Crystal & Symmetry & System & Method & Remark & Result & measured \\
\hline
zircon-type HoVO4 & - & - & revPBE & - & elastic constant C33 284 GPa; elastic constant C44 43.8 GPa; elastic constant C66 20.1 GPa & C33 310.5 GPa, C44 48.5 GPa, C66 16.1 GPa \\
alpha-ThSi2-type LaSi2 & - & - & RPBE & - & energy of formation -0.64 eV/atom & formation enthalpy -44.4 kcal/mol (298 K) \\
rocksalt RbCl & Fm-3m & - & RPBE & of the electrons alone, at long wavelengths & refractive index 1.46; birefringence 0.000 & refractive index 1.49 (rocksalt, single crystal) \\
Re4Si7 & Cm & - & rev-vdW-DF2 & - & theoretical band gap 0.00 eV & ReSi1.75 (alloy): band gap 0.16 eV (single crystal, from high-temperature intrinsic region, resistivity vs temperature) \\
rock-salt NbC & Fm-3m & - & SCAN & - & bulk modulus 315 GPa & bulk modulus 300 GPa (room-temperature experiment of Brown et al. 1966) \\
t-Te & - & - & BEEF-vdW & - & lattice constant a 4.668 Å; lattice constant c 5.952 Å & a = 4.45, c = 5.95 Å (hexagonal, helical chains, 295 K) \\
fluorite-type AuGa2 & - & - & B3LYP & - & volume 21.0 Å³/atom & volume 18.57 Å³/atom (diffraction) \\
gillespite I (BaFeSi4O10) & - & - & r2SCAN & - & volume 14.4 Å³/atom & volume 14.19 Å³/atom (diffraction) \\
3R-CuCrO2 & - & - & PBE0 & - & theoretical least direct gap 4.28 eV & smallest direct gap 3.24 eV (powder, 295 K, diffuse reflectance) \\
monoclinic KYbW2O8 & - & - & vdW-DF-cx & - & energy of formation -2.51 eV/atom & - \\
KAg2SbS3 & P-1 & on the r2SCAN structure & G₀W₀@r2SCAN, plus r2SCAN's shift by spin-orbit coupling & - & theoretical band gap 2.78 eV & - \\
neighborite (NaMgF3) & - & - & optB88-vdW & - & lattice constant a 5.524 Å; lattice constant b 7.685 Å; lattice constant c 5.361 Å & a = 5.503 Å (291 K, X-ray powder diffraction, on the paper's own axes) \\
defect chalcopyrite HgIn2Te4 & I-4 & - & HSE06+D3 & - & lattice constant a 6.171 Å; lattice constant c 12.258 Å & a = 6.186, c = 12.37 Å (defect chalcopyrite, 298 K, structure assignment marked uncertain) \\
spinel CdFe2O4 & Fd-3m & on the r2SCAN+U structure & G₀W₀@r2SCAN+U & - & theoretical least direct gap 3.62 eV & CdFe2O4 (alloy, Fd-3m): smallest direct gap 2.1 eV (film, 130 nm, optical absorption) \\
monazite EuPO4 & - & - & revPBE & - & elastic constant C33 97.5 GPa; elastic constant C44 39.8 GPa; elastic constant C66 40.6 GPa & - \\
K2Ce(PO4)2 & I41/amd & - & HSEsol & - & lattice constant a 6.780 Å; lattice constant c 17.608 Å & a = 7.032, c = 16.68 Å (diffraction) \\
tetragonal BiOCl & - & - & HSE06, corrected for spin-orbit coupling & - & theoretical least direct gap 3.91 eV & smallest direct gap 3.5 eV (298 K, optical absorption) \\
half-Heusler NbFeSb & - & - & PBE+D3 & - & net moment 0.00 μB/atom & - \\
α-PbAlO(BO3) & - & - & MS2, Reuss's bound, as under hydrostatic pressure & - & bulk modulus 75 GPa & - \\
L21 Cu2MnIn & - & - & r2SCAN0 & - & lattice constant a 6.251 Å & a = 6.21 Å (L2_1 Heusler) \\
Er2CdS4 spinel & - & - & r2SCAN0 & 4f levels left out & theoretical least direct gap 3.07 eV & optical gap 1.8 eV (spinel, approximate, optical absorption) \\
Rb2Zn3(SeO3)4 & P2_1/c & - & PBE0 & - & lattice constant a 14.174 Å; lattice constant b 7.250 Å; lattice constant c 15.056 Å; cell angle β 95.13 degrees & - \\
zincblende BeSe & - & on the r2SCAN structure & LC-ωPBE & - & theoretical least direct gap 10.22 eV & smallest direct gap 5.5 eV (zincblende, direct gap at zone centre) \\
YbCd6 & I23 & - & r2SCAN, corrected for spin-orbit coupling & - & energy of formation -0.23 eV/atom & - \\